Ba₂₄Bi₁₅VO₆₄ (R3m) / r2SCAN / average volume per atom 18.4 Å3/atom
Ag₂VO₂(PO₄) (C2/m) / r2SCAN / average volume per atom 12.2 Å3/atom [measured: volume = 12.33 Å³/atom (diffraction)]
V₃Si₂O₈ (P2₁/c) / r2SCAN+rVV10 / average volume per atom 10.8 Å3/atom
Sr₁₅ZnGe₁₆O₄₈ (I4mm), spin-restricted / r2SCANh / average volume per atom 10.9 Å3/atom
Pt₃Ge₂ (Pnma) / r2SCAN / average volume per atom 16.1 Å3/atom [measured: volume = 15.83 Å³/atom (diffraction)]
Sc5TaC4 (C2) / r2SCAN / average volume per atom 15.1 Å3/atom
PbMg14FeSi8O32 (P-1) / r2SCAN+U / average volume per atom 10.7 Å3/atom
ZrNbB2 (Amm2) / r2SCAN+rVV10 / average volume per atom 12.4 Å3/atom
sulvanite Cu₃NbSe₄ / r2SCAN+rVV10 / average volume per atom 22.1 Å3/atom
Sr₃CaHf₄O₁₂ (Pm) / r2SCAN / average volume per atom 13.4 Å3/atom
Mo₂O₃ (R3̄c) / r2SCAN / average volume per atom 10.4 Å3/atom
Li₃CuO₃ (P4₂/mnm) / r2SCAN+rVV10 / average volume per atom 9.4 Å3/atom
VNi₈ (I4/mmm) / r2SCAN / average volume per atom 10.6 Å3/atom
BiTeSe₃ (P1) / r2SCAN+rVV10 / average volume per atom 31.9 Å3/atom
β-Cu₂HgI₄ / r2SCAN / average volume per atom 33.4 Å3/atom [measured: volume = 32.45 Å³/atom (diffraction)]
MgHgCd₂Se₄ (I4̄2m) / HSE06 / average volume per atom 28.4 Å3/atom
Fe₃NiP₂ (Pmc2₁) / r2SCAN / average volume per atom 10.9 Å3/atom
KZr₂Te₆ (Immm) / r2SCAN+rVV10 / average volume per atom 31.2 Å3/atom
Ag₂CdSiTe₂Se₂ (P1) / r2SCAN+rVV10 / average volume per atom 27.9 Å3/atom
YFeSi (P4/nmm) / r2SCAN / average volume per atom 18.4 Å3/atom
alpha-BaAl₂Ge₂ / r2SCAN+rVV10 / average volume per atom 23.8 Å3/atom [measured: volume = 23.98 Å³/atom (diffraction)]
Mg₂₄NiB₈N₂₄ (P3m1), spin-restricted / r2SCAN / average volume per atom 12.4 Å3/atom
Bi₄HfSi₅O₁₈ (Pm), spin-restricted / r2SCANh / average volume per atom 14.1 Å3/atom
Ru₂TiGe (Fm3̄m) / r2SCAN / average volume per atom 13.8 Å3/atom
Cu2InAlSe3S (P1) / r2SCAN+rVV10 / average volume per atom 21.9 Å3/atom
In₂SnTe (I4̄2d) / HSE06 / average volume per atom 36.5 Å3/atom
TiWB (Fmmm) / r2SCAN / average volume per atom 12.2 Å3/atom
Zr2Al3 (Fdd2) / r2SCAN / average volume per atom 18.6 Å3/atom
Hf₇TaO₁₆ (P1) / r2SCAN / average volume per atom 11.1 Å3/atom
YZr3Ir2 (Pmc21) / r2SCAN / average volume per atom 21.4 Å3/atom
Y₈TaV₇O₃₂ (I4̄) / B3LYP / average volume per atom 12.2 Å3/atom
α-Pb₃V₂O₈ (C2) / r2SCAN / average volume per atom 15.3 Å3/atom [measured: Pb3V2O8 (R-3m): volume = 16.27 Å³/atom (diffraction)]